C1 Si1 Sn2 (P3m1) (+2.4% uniaxial strain along [0001]) was studied in DFT (PBE), where its density of states within about 0.2 eV of the Fermi energy equals 0.197 states/eV per atom, its Fermi-surface average of v_F equals 3.945 10⁵ m/s, its energy relative to the unstrained structure equals 5.607 meV atom⁻¹ and its applied uniaxial stress (σ > 0 for tension) equals 3.442 GPa.
millerite (NiS) (R3m) (+2% biaxial strain in the (0001) plane) was studied in SCAN, where its density of states within about 0.2 eV of the Fermi energy equals 0.452 states/eV per atom.
Within DFT (PBEsol), magnesium tungsten boride (Mg₂WB₆) (P6/mmm) (+2% biaxial strain in the (0001) plane, other dimensions held) is found to have a density of states within about 0.2 eV of the Fermi energy of 0.262 states/eV per atom and a mean in-plane stress σ_∥ (positive = tensile) of 11.38 GPa.
zirconium tantalum nitride (ZrTaN₂) (P-6m2) was studied in revPBE, where its density of states within about 0.2 eV of the Fermi energy equals 0.465 states/eV per atom and its Fermi-surface average of v_F equals 6.075 10⁵ m/s.
When Pt (Fm-3m) is measured, the plasma energy is 5.15 eV (Drude fit by eye to infrared optical constants). Within DFT (PBE), Pt (Fm-3m) is found to have a density of states within about 0.2 eV of the Fermi energy of 1.770 states/eV per atom, a Fermi-surface average of v_F of 4.305 10⁵ m/s, an unscreened plasma energy averaged over polarisation directions of 8.941 eV and a mean ρ_0 × λ over crystal directions of 3.447 10⁻¹⁶ Ω m².
tantalum vanadium nitride (Ta₄VN₅) (P-6m2) (+0.8% biaxial strain in the (0001) plane) was studied in r2SCAN meta-GGA, where its density of states within about 0.2 eV of the Fermi energy equals 0.051 states/eV per atom, its energy relative to the unstrained structure equals 3.180 meV atom⁻¹ and its mean in-plane stress σ_∥ (positive = tensile) equals 6.333 GPa.
dysprosium platinum silicide (DyPt₂Si₂) (P4/nmm) was studied in DFT (PBEsol) (remark: doubtful), where its density of states within about 0.2 eV of the Fermi energy equals 1.601 states/eV per atom and its DOS spin polarization near E_F equals -73.01 %.
molybdenum rhenium sulfide (Mo₂ReS₆) (Cm) was studied in PBE+D3(BJ), where its density of states within about 0.2 eV of the Fermi energy equals 0.487 states/eV per atom.